First-principles data

| formula | symmetry | case | method | remark | result | experiment |
|---|---|---|---|---|---|---|
| tetragonal Sc2Rh4Cu2B | No. 139 | B-site Ga, 1 out of 4 | PBEsol | - | DOS within ~0.4 eV of EF 0.400 states/eV per atom | - |
| L21 Co2FeAl | - | - | PBEsol | - | DOS within ~0.4 eV of EF 0.443 states/eV per atom; degree of spin polarisation around EF -1.82 %; largest local magnetic moment (spin contribution) 2.696 μ_B | CoFe0.5Al0.5 (Pm-3m): ordered moment 2.68 μB (film, 10 nm, for Fe, 300 K, XMCD sum rules) |
| trigonal Mg3IrZn8 | No. 156 | Mg-site Mn (next to 4 Mg and 12 Zn), 1 out of 9 | PBEsol | - | DOS within ~0.4 eV of EF 0.260 states/eV per atom; degree of spin polarisation around EF -21.83 %; total spin magnetic moment of the cell 2.09 μ_B; largest local magnetic moment (spin contribution) 3.244 μ_B | - |
| monoclinic CaNi4Ga8 | No. 12 | Ni-site Zn, 1 out of 8 | r2SCAN+rVV10 | - | DOS within ~0.4 eV of EF 0.321 states/eV per atom | - |
| skutterudite SrPt4Ge12 | - | Ge-site Si, 4.17% Si-doped | HSE06 | - | DOS within ~0.4 eV of EF 0.400 states/eV per atom | - |
| Mg7Au | Fm-3m | Cd substituting for Mg (next to 12 Mg), 1 in 56 | PBEsol | doubtful | DOS within ~0.4 eV of EF 0.483 states/eV per atom | - |
| monoclinic Ta3TiC3Si | No. 8 | neutral C-site vacancy (next to 4 Ta and 1 Ti), 24-atom host supercell | PBEsol | - | DOS within ~0.4 eV of EF 0.389 states/eV per atom | - |
| hexagonal LaZnSi | No. 187 | Zn-site Ag, 1 out of 8 | HSE06 | - | DOS within ~0.4 eV of EF 0.503 states/eV per atom | - |
| UNiPt4 | F-43m | - | r²SCAN | - | DOS within ~0.4 eV of EF 1.588 states/eV per atom; highest zone-center phonon frequency of the computed cell 289.8 cm^-1 | - |
| HfCdGa2 | C2/m | - | PBEsol | - | DOS within ~0.4 eV of EF 0.318 states/eV per atom | - |
| alpha-molybdenum diboride | No. 191 | B-site Se, 1 out of 16 | r2SCAN+SOC | - | DOS within ~0.4 eV of EF 0.503 states/eV per atom | - |
| tetragonal CaRuPtSi2 | No. 119 | neutral Ca interstitial, 25-atom host supercell | mBEEF | - | DOS within ~0.4 eV of EF 0.302 states/eV per atom | - |
| hexagonal BaAu2Sn | No. 194 | Sn-site Ge, 1 out of 8 | BEEF-vdW | - | DOS within ~0.4 eV of EF 0.492 states/eV per atom | - |
| orthorhombic Y2AuZn7 | No. 21 | - | HISS | - | DOS within ~0.4 eV of EF 0.426 states/eV per atom | - |
| tetragonal Ba2MgCu3As4 | No. 115 | - | PBEsol | - | DOS within ~0.4 eV of EF 0.218 states/eV per atom | - |
| tetragonal SrCa5Mg4 | No. 123 | Ca-site Zr (site 2 of 3), 1 out of 20 | HISS | - | DOS within ~0.4 eV of EF 0.735 states/eV per atom | - |